Computed values

TiTa2W3 (space group P-3m1) / DFT-r2SCAN / basal-plane resistivity due to electron-phonon scattering at 300 K 17.14 μΩ·cm / phonon-limited resistivity along the c axis at 300 K 23.09 μΩ·cm / e-ph coupling constant 0.634 / electronic mean free path ℓ at 300 K 4.565 nm
MgScZr (space group P4/nmm) / optB88-vdW / formation enthalpy -0.04 eV per atom
ZnTe (space group P6422), +1.2% biaxial strain in the (11-20) plane / bond-order (force field) (remark: doubtful: it relaxed to a cell whose proportions differ from the given one's by over 8%; without LO-TO splitting) / highest-frequency Γ mode without LO–TO splitting 248 cm^-1; vs observed: unstrained ZnTe (F-43m): highest zone-centre phonon = 176.8 cm⁻¹ (inelastic neutron scattering at room temperature)
TiNiPd2 (space group P4/mmm), at 3 GPa / DFT-r2SCAN / a 3.804 Å / c-axis lattice parameter 3.728 Å / theoretical density 9.832 g cm⁻³ / average nearest-neighbour interatomic distance 2.663 Å / shortest Ni nearest-neighbour distance 2.663 Å / longest Ni bond length in the first coordination shell 2.690 Å